First-principles data

## Ag1 Ga1 Mg1 Te3 (Cm)
r2SCAN results
lattice thermal conductivity along the a axis at room temperature from the Boltzmann transport equation with r2SCAN: 1.95 W/m-K
component of the lattice thermal conductivity tensor along b at room temperature (DFT-r2SCAN, BTE): 2.69 W/m-K
phonon thermal conductivity along the c axis at room temperature from r2SCAN Boltzmann transport calculations: 1.98 W/m-K
r2SCAN BTE mean free path Λ50 at 50% thermal conductivity accumulation at room temperature: 82.6 nm
κL (avg., isotopically pure, 300 K, r2SCAN-BTE): 2.22 W/m-K
four-phonon contribution to the total scattering rate of heat-carrying phonons at room temperature (BTE, r2SCAN): 24.6 %

## BeCdSn2As4 (I-42m)
r2SCAN+rVV10 results
lattice thermal conductivity along the a axis at room temperature from the Boltzmann transport equation with r2SCAN: 14.97 W/m-K
component of the lattice thermal conductivity tensor along b at room temperature (DFT-r2SCAN, BTE): 14.97 W/m-K
phonon thermal conductivity along the c axis at room temperature from r2SCAN Boltzmann transport calculations: 11.64 W/m-K
r2SCAN BTE mean free path Λ50 at 50% thermal conductivity accumulation at room temperature: 215.7 nm
κL (avg., isotopically pure, 300 K, r2SCAN-BTE): 14.42 W/m-K
four-phonon contribution to the total scattering rate of heat-carrying phonons at room temperature (BTE, r2SCAN): 12.7 %

## MgSnP2 (I-42d)
r2SCAN+rVV10 results
lattice thermal conductivity along the a axis at room temperature from the Boltzmann transport equation with r2SCAN: 17.90 W/m-K
component of the lattice thermal conductivity tensor along b at room temperature (DFT-r2SCAN, BTE): 17.90 W/m-K
phonon thermal conductivity along the c axis at room temperature from r2SCAN Boltzmann transport calculations: 20.30 W/m-K
r2SCAN BTE mean free path Λ50 at 50% thermal conductivity accumulation at room temperature: 240.8 nm
κL (avg., isotopically pure, 300 K, r2SCAN-BTE): 19.73 W/m-K
four-phonon contribution to the total scattering rate of heat-carrying phonons at room temperature (BTE, r2SCAN): 8.3 %

## Ag2In2Te3S (C2)
r2SCAN+rVV10 results
lattice thermal conductivity along the a axis at room temperature from the Boltzmann transport equation with r2SCAN: 0.84 W/m-K
component of the lattice thermal conductivity tensor along b at room temperature (DFT-r2SCAN, BTE): 0.88 W/m-K
phonon thermal conductivity along the c axis at room temperature from r2SCAN Boltzmann transport calculations: 0.75 W/m-K
r2SCAN BTE mean free path Λ50 at 50% thermal conductivity accumulation at room temperature: 30.9 nm
κL (avg., isotopically pure, 300 K, r2SCAN-BTE): 0.80 W/m-K
four-phonon contribution to the total scattering rate of heat-carrying phonons at room temperature (BTE, r2SCAN): 29.1 %

## Os1 Sb1 Te1 (P21/c)
r2SCAN+rVV10 results
lattice thermal conductivity along the a axis at room temperature from the Boltzmann transport equation with r2SCAN: 21.75 W/m-K
component of the lattice thermal conductivity tensor along b at room temperature (DFT-r2SCAN, BTE): 22.23 W/m-K
phonon thermal conductivity along the c axis at room temperature from r2SCAN Boltzmann transport calculations: 23.56 W/m-K
r2SCAN BTE mean free path Λ50 at 50% thermal conductivity accumulation at room temperature: 98.0 nm
κL (avg., isotopically pure, 300 K, r2SCAN-BTE): 23.48 W/m-K
four-phonon contribution to the total scattering rate of heat-carrying phonons at room temperature (BTE, r2SCAN): 3.4 %

## Ba5 Cr1 N5 (C2/m)
r2SCAN+rVV10 results
lattice thermal conductivity along the a axis at room temperature from the Boltzmann transport equation with r2SCAN: 3.60 W/m-K
component of the lattice thermal conductivity tensor along b at room temperature (DFT-r2SCAN, BTE): 3.34 W/m-K
phonon thermal conductivity along the c axis at room temperature from r2SCAN Boltzmann transport calculations: 1.45 W/m-K
r2SCAN BTE mean free path Λ50 at 50% thermal conductivity accumulation at room temperature: 68.8 nm
κL (avg., isotopically pure, 300 K, r2SCAN-BTE): 2.75 W/m-K
four-phonon contribution to the total scattering rate of heat-carrying phonons at room temperature (BTE, r2SCAN): 4.2 %

## ZrCuSiAs-type LaMnAsO (P4/nmm)
r2SCAN results
remark: without scattering by spins
lattice thermal conductivity along the a axis at room temperature from the Boltzmann transport equation with r2SCAN: 13.39 W/m-K
component of the lattice thermal conductivity tensor along b at room temperature (DFT-r2SCAN, BTE): 13.39 W/m-K
phonon thermal conductivity along the c axis at room temperature from r2SCAN Boltzmann transport calculations: 5.29 W/m-K
κL (avg., isotopically pure, 300 K, r2SCAN-BTE): 10.69 W/m-K
lattice thermal conductivity along the most conductive direction at room temperature (BTE, r2SCAN): 13.39 W/m-K

## zinc aluminate spinel
r2SCAN results
lattice thermal conductivity along the a axis at room temperature from the Boltzmann transport equation with r2SCAN: 29.19 W/m-K
component of the lattice thermal conductivity tensor along b at room temperature (DFT-r2SCAN, BTE): 29.19 W/m-K
phonon thermal conductivity along the c axis at room temperature from r2SCAN Boltzmann transport calculations: 29.19 W/m-K
r2SCAN BTE mean free path Λ50 at 50% thermal conductivity accumulation at room temperature: 109.2 nm
κL (avg., isotopically pure, 300 K, r2SCAN-BTE): 30.04 W/m-K
four-phonon contribution to the total scattering rate of heat-carrying phonons at room temperature (BTE, r2SCAN): 2.9 %
observed: thermal conductivity = 27.3 W/(m K) (ceramic, 97.0% dense, xenon flash)

## mercury indium sulfide (Fd-3m)
r2SCAN results
lattice thermal conductivity along the a axis at room temperature from the Boltzmann transport equation with r2SCAN: 1.63 W/m-K
component of the lattice thermal conductivity tensor along b at room temperature (DFT-r2SCAN, BTE): 1.63 W/m-K
phonon thermal conductivity along the c axis at room temperature from r2SCAN Boltzmann transport calculations: 1.63 W/m-K
r2SCAN BTE mean free path Λ50 at 50% thermal conductivity accumulation at room temperature: 11.4 nm
κL (avg., isotopically pure, 300 K, r2SCAN-BTE): 1.64 W/m-K
four-phonon contribution to the total scattering rate of heat-carrying phonons at room temperature (BTE, r2SCAN): 12.0 %

## O8 Ti1 W2 (C2/c)
r2SCAN results
lattice thermal conductivity along the a axis at room temperature from the Boltzmann transport equation with r2SCAN: 2.66 W/m-K
component of the lattice thermal conductivity tensor along b at room temperature (DFT-r2SCAN, BTE): 2.66 W/m-K
phonon thermal conductivity along the c axis at room temperature from r2SCAN Boltzmann transport calculations: 2.45 W/m-K
r2SCAN BTE mean free path Λ50 at 50% thermal conductivity accumulation at room temperature: 4.0 nm
κL (avg., isotopically pure, 300 K, r2SCAN-BTE): 2.60 W/m-K
four-phonon contribution to the total scattering rate of heat-carrying phonons at room temperature (BTE, r2SCAN): 5.5 %

## Hg1 In1 P1 Se1 (R3m)
r2SCAN results
lattice thermal conductivity along the a axis at room temperature from the Boltzmann transport equation with r2SCAN: 2.48 W/m-K
component of the lattice thermal conductivity tensor along b at room temperature (DFT-r2SCAN, BTE): 2.48 W/m-K
phonon thermal conductivity along the c axis at room temperature from r2SCAN Boltzmann transport calculations: 1.31 W/m-K
r2SCAN BTE mean free path Λ50 at 50% thermal conductivity accumulation at room temperature: 15.7 nm
κL (avg., isotopically pure, 300 K, r2SCAN-BTE): 2.10 W/m-K
four-phonon contribution to the total scattering rate of heat-carrying phonons at room temperature (BTE, r2SCAN): 30.0 %

## diopside-type CaMgGe2O6
r2SCAN results
lattice thermal conductivity along the a axis at room temperature from the Boltzmann transport equation with r2SCAN: 5.34 W/m-K
component of the lattice thermal conductivity tensor along b at room temperature (DFT-r2SCAN, BTE): 4.43 W/m-K
phonon thermal conductivity along the c axis at room temperature from r2SCAN Boltzmann transport calculations: 7.20 W/m-K
r2SCAN BTE mean free path Λ50 at 50% thermal conductivity accumulation at room temperature: 26.9 nm
κL (avg., isotopically pure, 300 K, r2SCAN-BTE): 5.80 W/m-K
four-phonon contribution to the total scattering rate of heat-carrying phonons at room temperature (BTE, r2SCAN): 6.2 %

## Mg2SnSiAs4 (I-4)
r2SCAN results
lattice thermal conductivity along the a axis at room temperature from the Boltzmann transport equation with r2SCAN: 14.44 W/m-K
component of the lattice thermal conductivity tensor along b at room temperature (DFT-r2SCAN, BTE): 14.44 W/m-K
phonon thermal conductivity along the c axis at room temperature from r2SCAN Boltzmann transport calculations: 14.51 W/m-K
r2SCAN BTE mean free path Λ50 at 50% thermal conductivity accumulation at room temperature: 230.3 nm
κL (avg., isotopically pure, 300 K, r2SCAN-BTE): 14.77 W/m-K
four-phonon contribution to the total scattering rate of heat-carrying phonons at room temperature (BTE, r2SCAN): 9.2 %

## Al2 As1 Sb1 (I-42d)
r2SCAN+rVV10 results
lattice thermal conductivity along the a axis at room temperature from the Boltzmann transport equation with r2SCAN: 43.19 W/m-K
component of the lattice thermal conductivity tensor along b at room temperature (DFT-r2SCAN, BTE): 43.19 W/m-K
phonon thermal conductivity along the c axis at room temperature from r2SCAN Boltzmann transport calculations: 39.65 W/m-K
r2SCAN BTE mean free path Λ50 at 50% thermal conductivity accumulation at room temperature: 410.8 nm
κL (avg., isotopically pure, 300 K, r2SCAN-BTE): 42.90 W/m-K
four-phonon contribution to the total scattering rate of heat-carrying phonons at room temperature (BTE, r2SCAN): 15.0 %

## Al2 S6 Zn3 (R3)
r2SCAN results
lattice thermal conductivity along the a axis at room temperature from the Boltzmann transport equation with r2SCAN: 11.49 W/m-K
component of the lattice thermal conductivity tensor along b at room temperature (DFT-r2SCAN, BTE): 11.49 W/m-K
phonon thermal conductivity along the c axis at room temperature from r2SCAN Boltzmann transport calculations: 10.70 W/m-K
r2SCAN BTE mean free path Λ50 at 50% thermal conductivity accumulation at room temperature: 231.9 nm
κL (avg., isotopically pure, 300 K, r2SCAN-BTE): 11.47 W/m-K
four-phonon contribution to the total scattering rate of heat-carrying phonons at room temperature (BTE, r2SCAN): 8.8 %

## Al1 Ga1 P2 (P-4m2)
r2SCAN results
lattice thermal conductivity along the a axis at room temperature from the Boltzmann transport equation with r2SCAN: 57.20 W/m-K
component of the lattice thermal conductivity tensor along b at room temperature (DFT-r2SCAN, BTE): 57.20 W/m-K
phonon thermal conductivity along the c axis at room temperature from r2SCAN Boltzmann transport calculations: 43.28 W/m-K
r2SCAN BTE mean free path Λ50 at 50% thermal conductivity accumulation at room temperature: 322.3 nm
κL (avg., isotopically pure, 300 K, r2SCAN-BTE): 54.04 W/m-K
four-phonon contribution to the total scattering rate of heat-carrying phonons at room temperature (BTE, r2SCAN): 5.7 %

## β-indium monoselenide (P63/mmc)
r2SCAN+rVV10 results
lattice thermal conductivity along the a axis at room temperature from the Boltzmann transport equation with r2SCAN: 12.02 W/m-K
component of the lattice thermal conductivity tensor along b at room temperature (DFT-r2SCAN, BTE): 12.02 W/m-K
phonon thermal conductivity along the c axis at room temperature from r2SCAN Boltzmann transport calculations: 1.66 W/m-K
r2SCAN BTE mean free path Λ50 at 50% thermal conductivity accumulation at room temperature: 99.8 nm
κL (avg., isotopically pure, 300 K, r2SCAN-BTE): 8.74 W/m-K
four-phonon contribution to the total scattering rate of heat-carrying phonons at room temperature (BTE, r2SCAN): 16.7 %
observed: InSe (R3m): thermal conductivity = 8.5 W/(m K) (in the basal plane, 295 K, beam-offset time-domain thermoreflectance); InSe (γ, R3m): thermal conductivity = 0.76 W/(m K) (along c)

## chalcopyrite silver aluminium telluride
r2SCAN results
lattice thermal conductivity along the a axis at room temperature from the Boltzmann transport equation with r2SCAN: 1.65 W/m-K
component of the lattice thermal conductivity tensor along b at room temperature (DFT-r2SCAN, BTE): 1.65 W/m-K
phonon thermal conductivity along the c axis at room temperature from r2SCAN Boltzmann transport calculations: 1.58 W/m-K
r2SCAN BTE mean free path Λ50 at 50% thermal conductivity accumulation at room temperature: 67.2 nm
κL (avg., isotopically pure, 300 K, r2SCAN-BTE): 1.63 W/m-K
four-phonon contribution to the total scattering rate of heat-carrying phonons at room temperature (BTE, r2SCAN): 24.1 %

## Cd1 Cu2 S1 Se3 Si1 (Cm)
r2SCAN results
lattice thermal conductivity along the a axis at room temperature from the Boltzmann transport equation with r2SCAN: 3.49 W/m-K
component of the lattice thermal conductivity tensor along b at room temperature (DFT-r2SCAN, BTE): 3.28 W/m-K
phonon thermal conductivity along the c axis at room temperature from r2SCAN Boltzmann transport calculations: 3.14 W/m-K
r2SCAN BTE mean free path Λ50 at 50% thermal conductivity accumulation at room temperature: 141.0 nm
κL (avg., isotopically pure, 300 K, r2SCAN-BTE): 3.26 W/m-K
four-phonon contribution to the total scattering rate of heat-carrying phonons at room temperature (BTE, r2SCAN): 14.5 %

## N2 Nb1 Sc1 (P63/mmc)
r2SCAN results
remark: without scattering by electrons
lattice thermal conductivity along the a axis at room temperature from the Boltzmann transport equation with r2SCAN: 83.55 W/m-K
component of the lattice thermal conductivity tensor along b at room temperature (DFT-r2SCAN, BTE): 83.55 W/m-K
phonon thermal conductivity along the c axis at room temperature from r2SCAN Boltzmann transport calculations: 50.83 W/m-K
κL (avg., isotopically pure, 300 K, r2SCAN-BTE): 72.68 W/m-K
lattice thermal conductivity along the most conductive direction at room temperature (BTE, r2SCAN): 83.55 W/m-K

## Er1 Ge1 H1 (Cmcm)
r2SCAN+rVV10 results
remark: without scattering by electrons; metallic, and in good metals electrons carry most of the heat; the lattice part leaves out scattering by electrons, so may be too high
lattice thermal conductivity along the a axis at room temperature from the Boltzmann transport equation with r2SCAN: 9.16 W/m-K
component of the lattice thermal conductivity tensor along b at room temperature (DFT-r2SCAN, BTE): 4.84 W/m-K
phonon thermal conductivity along the c axis at room temperature from r2SCAN Boltzmann transport calculations: 11.38 W/m-K
κL (avg., isotopically pure, 300 K, r2SCAN-BTE): 8.83 W/m-K
lattice thermal conductivity along the most conductive direction at room temperature (BTE, r2SCAN): 11.38 W/m-K

## spinel MnFe2O4 (Fd-3m)
r2SCAN results
remark: without scattering by electrons or spins
lattice thermal conductivity along the a axis at room temperature from the Boltzmann transport equation with r2SCAN: 12.35 W/m-K
component of the lattice thermal conductivity tensor along b at room temperature (DFT-r2SCAN, BTE): 12.35 W/m-K
phonon thermal conductivity along the c axis at room temperature from r2SCAN Boltzmann transport calculations: 12.35 W/m-K
κL (avg., isotopically pure, 300 K, r2SCAN-BTE): 12.37 W/m-K
lattice thermal conductivity along the most conductive direction at room temperature (BTE, r2SCAN): 12.35 W/m-K

## La1 S2 Tl1 (R-3m)
r2SCAN results
lattice thermal conductivity along the a axis at room temperature from the Boltzmann transport equation with r2SCAN: 1.68 W/m-K
component of the lattice thermal conductivity tensor along b at room temperature (DFT-r2SCAN, BTE): 1.68 W/m-K
phonon thermal conductivity along the c axis at room temperature from r2SCAN Boltzmann transport calculations: 0.80 W/m-K
r2SCAN BTE mean free path Λ50 at 50% thermal conductivity accumulation at room temperature: 6.7 nm
κL (avg., isotopically pure, 300 K, r2SCAN-BTE): 1.39 W/m-K
four-phonon contribution to the total scattering rate of heat-carrying phonons at room temperature (BTE, r2SCAN): 23.9 %

## C4 Na2 O8 Sn1 (C2/c)
r2SCAN results
lattice thermal conductivity along the a axis at room temperature from the Boltzmann transport equation with r2SCAN: 1.00 W/m-K
component of the lattice thermal conductivity tensor along b at room temperature (DFT-r2SCAN, BTE): 0.76 W/m-K
phonon thermal conductivity along the c axis at room temperature from r2SCAN Boltzmann transport calculations: 0.95 W/m-K
r2SCAN BTE mean free path Λ50 at 50% thermal conductivity accumulation at room temperature: 7.6 nm
κL (avg., isotopically pure, 300 K, r2SCAN-BTE): 0.88 W/m-K
four-phonon contribution to the total scattering rate of heat-carrying phonons at room temperature (BTE, r2SCAN): 23.1 %